Simulation summary

DFT (r2SCAN) run on KSbS2 in C2/c, (001) surface, 14.6 Å film finished: conduction band minimum below the vacuum level = 3.3 eV
DFT-PBEsol run on BeSe in P6₃mc, no. 186, substitutional arsenic on the selenium site (AsSe), -3% biaxial strain in the (0001) plane, 1/18 doping finished: cell length a = 3.511 Å, length of lattice vector c = 6.059 Å, mean dopant–neighbour distance over the 4 closest atoms = 2.184 Å, relative variation of the volume per atom = 0.379 %
DFT-PBEsol run on L12 Fe₃Ni, neutral boron interstitial (Bᵢ), periodic cell with 32 atoms finished: DOS within ~0.4 eV of E_F = 1.363 states/eV per atom, spin polarization near E_F = 12.32 %, largest single-site spin moment (m_max) = 1.823 μB
SevenNet-0 (machine-learned potential) run on MgCd3Se2Te2 in P3m1 finished: second-order elastic constant C44 = 10.25 GPa, VRH Poisson's ratio = 0.369, longitudinal wave velocity of the polycrystalline aggregate = 3.257 km/s, transverse sound velocity v_t of the polycrystalline aggregate = 1.482 km/s, θ_D from elastic constants = 156.3 K
PET-OMat-S (machine-learned potential) run on Ga₂CS in R3m, no. 160, neutral vacant gallium site (VGa) (3-fold site), 28-atom supercell, elemental reference states finished: formation energy E_f = 4.7 eV
PET-OMat-S (machine-learned potential) run on ordered Ge₀.₅Si₀.₅O₂ in P2₁, no. 4 finished: V/N = 15 Å3/atom
MACE-MPA-0 (machine-learned potential) run on LaNiC₂ in Amm2, no. 38, (010) facet, film 9.1 angstroms in thickness finished: γ_surf = 1.5 J/m2
HSE03 run on ordered ZnS₀.₅Te₀.₅ in P3m1, no. 156, (112̄0) facet, film 4.0 angstroms in thickness finished: valence band maximum below the vacuum level = 6.3 eV
DFT-PBE run on LuTaO₄ in P2/c, no. 13 finished: V/N = 13 Å3/atom [observed: volume = 11.92 Å³/atom (diffraction)]
DFT-PBE run on ordered Sn₀.₂₅Si₀.₇₅O₂ in C2/m, no. 12, substitutional indium on the silicon site (InSi) (site 1 of 2), on 1 of 9 sublattice sites (remark: doubtful: the moment doesn't fit the electron count, so bands are partly filled on this k-mesh) finished: net μ_spin per cell = 0.891 μB, largest single-site spin moment (m_max) = 0.188 μB
HSE06@PBE run on As₂Se₃ in C2/m, no. 12, atomically thin sheet, 1 ML finished: conduction band minimum below the vacuum level = 4.1 eV
DFT (LDA) run on SnGeSi₄ in P2₁, no. 4 (remark: doubtful: it relaxed to a cell whose proportions differ from the given one's by over 8%) finished: theoretical maximum gap around the Fermi energy = 0.328 eV, theoretical energy gap between occupied and unoccupied states = 0.328 eV